{"compound": "BrCdS2Sb", "space_group": "C2/m, #12", "system": "Si_Sb center, 16.7% Si-doped", "method": "PBE+rVV10L", "net spin magnetization integrated over the cell [Bohr magnetons]": 0.997, "largest single-site spin moment (m_max) [Bohr magnetons]": 0.238}
{"compound": "AsGePZn", "space_group": "R3m, #160", "method": "DFT (PBE)", "cell length a [Å]": 3.996, "lattice parameter c [Å]": 19.34}
{"compound": "Cu3Se2", "space_group": "Cm, #8", "system": "V_Se^× center, cell size N_atoms = 30", "method": "DFT (PBEsol)", "remark": "doubtful", "mean density of states in a window of roughly ±0.4 eV centred on E_F [states/eV per atom]": 0.439}
{"compound": "CoNbSn half-Heusler", "method": "rSCAN", "calculated band-gap energy [eV]": 1.17}
{"compound": "HfTiVMoO8", "space_group": "P2", "method": "MACE-MPA-0 (machine-learned potential)", "highest Γ-point phonon frequency of the simulation cell [cm^-1]": 701.0}
{"compound": "AlInO3 (11-20) surface", "space_group": "R3c, #161", "system": "slab thickness = 10.4 Å", "method": "PBE+D3", "electron affinity χ [eV]": 4.83}
{"compound": "rhombohedral BiFeO3", "method": "r2SCAN meta-GGA", "cell length a [Å]": 5.574, "lattice parameter c [Å]": 13.84, "observed": "a = 5.578, c = 13.865 Å (powder XRD)"}
{"compound": "Bi2GeTe4", "system": "Te_Bi^× center in a sheet, biaxial strain ε_∥ = +1%, cell size 28 atoms", "method": "r2SCAN meta-GGA", "remark": "doubtful", "net spin magnetization integrated over the cell [Bohr magnetons]": 0.939, "largest single-site spin moment (m_max) [Bohr magnetons]": 0.282}
{"compound": "CN5Zr6", "space_group": "P-3m1, #164", "method": "DFT-LDA", "mean density of states in a window of roughly ±0.4 eV centred on E_F [states/eV per atom]": 0.296}
{"compound": "InGa2PAs2", "space_group": "Imm2", "system": "(100) surface, 8.1 Å film", "method": "PBE+D3(BJ)", "remark": "doubtful: it includes the strain energy of another functional's geometry", "surface formation energy [J m-2]": 0.78}
{"compound": "Ge4Se2SnTe3 (010) surface", "space_group": "Cm, #8", "system": "slab thickness = 4.1 Å", "method": "DFT (PBEsol)", "surface formation energy [J m-2]": 0.28}
{"compound": "Se10Sn3TiZr", "space_group": "Cm, #8", "method": "r2SCAN+D3(BJ)", "formation energy from the elements [eV/atom]": -0.79}
{"compound": "MoS2TaTe2", "space_group": "P-6m2, #187", "method": "DFT (PBEsol)", "remark": "doubtful", "mean density of states in a window of roughly ±0.4 eV centred on E_F [states/eV per atom]": 0.552}
{"compound": "alpha-rhombohedral B", "system": "He_i^× center, 48-atom cell, chemical potentials of the pure elements", "method": "rev-vdW-DF2", "remark": "doubtful: it includes the strain energy of another functional's geometry", "formation energy [eV]": 1.52}
{"compound": "Mg2O12PbS3", "space_group": "P63/m, #176", "method": "DFT (PBE)", "CBM effective mass [m₀]": 1.60}
{"compound": "CuSn4AuBi4", "space_group": "C2", "system": "(100) surface, 6.6 Å film", "method": "PET-OMAD-S (machine-learned potential)", "surface formation energy [J m-2]": 0.43}
{"compound": "Si2Sn", "space_group": "Imma, #74", "method": "r2SCAN meta-GGA", "remark": "doubtful", "mean density of states in a window of roughly ±0.2 eV centred on E_F [states/eV per atom]": 0.046}
{"compound": "GeSe2 (110) surface", "space_group": "I-42d, #122", "system": "slab thickness = 8.5 Å", "method": "HSE06 hybrid DFT", "calculated band-gap energy [eV]": 2.42, "observed": "bulk GeSe2 (amorphous): optical gap = 2.2 eV (optical absorption)"}
{"compound": "TaTiSi2", "system": "(100) film, about 10 Å thick (on the ordered crystal's own axes), with Zr for the outermost Ti", "method": "DFT-LDA", "calculated band-gap energy [eV]": 0.00}
{"compound": "Co3Ta (0001) surface", "space_group": "R-3m, #166", "system": "slab thickness = 16.4 Å", "method": "DFT (PBEsol)", "net spin moment [Bohr magnetons per atom]": 0.24}
{"compound": "Ge3Si13", "space_group": "Cm, #8", "system": "H_i^× center, 32-atom cell, Ge-rich growth conditions", "method": "PET-MAD-S 1.6 (machine-learned potential)", "formation energy [eV]": 1.30}
{"compound": "W2C", "space_group": "Pbcn", "system": "(001) surface, 10.4 Å film", "method": "PET-OMAD-S (machine-learned potential)", "surface formation energy [J m-2]": 3.44}
{"compound": "MoReSe4", "space_group": "Cm, #8", "method": "PBE+D3(BJ)", "cell length a [Å]": 12.92, "b [Å]": 3.233, "lattice parameter c [Å]": 5.688, "crystal density [g/cc]": 8.455, "mean nearest-neighbor separation [Å]": 2.513, "interaxial angle β in the conventional cell [degrees]": 98.80}
{"compound": "CdInSc6", "space_group": "P-6m2, #187", "method": "DFT (PBEsol)", "cell length a [Å]": 6.328, "lattice parameter c [Å]": 5.123}